Compound; Symmetry; Case; experimental value; Method; Remark; Result
TaAs₂ (tantalum diarsenide); P6₄22; -; TaAs2 (monoclinic, C2/m): highest zone-centre phonon = 286.3 cm⁻¹ (single crystal, 10 K, polarized Raman scattering); DFT-LDA; without LO-TO splitting; top optical phonon 223 cm-1
Cs2AgF5; P4/mmm; -; -; PET-MAD-S 1.6 (machine-learned potential); -; bulk modulus 19 GPa
Ba₂CaF₆; Immm; -; -; PBE0; -; calculated band gap 9.4 eV
Ba4Ra2As3I3; P-1; -; -; HSE06 hybrid DFT; -; calculated band gap 1.9 eV
CaPtSe₆; P1̄; -; -; r2SCAN meta-GGA; -; energy of formation -0.5 eV/atom
NiS (nickel(II) sulfide); Fm3̄m; -; -; SCAN+rVV10; -; density of states within about 0.4 eV of the Fermi level 0.639 states/eV per atom
B2 ScPt; Pm3̄m; -; volume = 17.45 Å³/atom (diffraction); DFT-LDA; -; volume 17 Å³/atom
SrCa₂N₂; P3̄m1; -; -; SevenNet-l3i5 (machine-learned potential); -; "shear modulus (Hill average) 26.91 GPa; Young's modulus (Hill average) 70.80 GPa; elastic constant C11 114.7 GPa; elastic constant C12 52.58 GPa; elastic constant C13 47.62 GPa; elastic constant C33 71.03 GPa"
Ba₄MgTe₅; R3̄m; -; -; HSE06 hybrid DFT; -; calculated band gap 2.2 eV
HfTi₂O; Cmmm; -; -; MACE-MPA-0 (machine-learned potential); -; volume 15 Å³/atom
BeCd₂Te₃; P3m1; biaxial ε_∥ = +1.2%, (0001) plane; -; mBEEF; -; volume 31 Å³/atom
ordered Hg₀.₄Zn₀.₆S₀.₄Te₀.₆; Imm2; +2% uniaxial deformation along [100]; -; PET-MAD-S 1.6 (machine-learned potential); -; volume 27 Å³/atom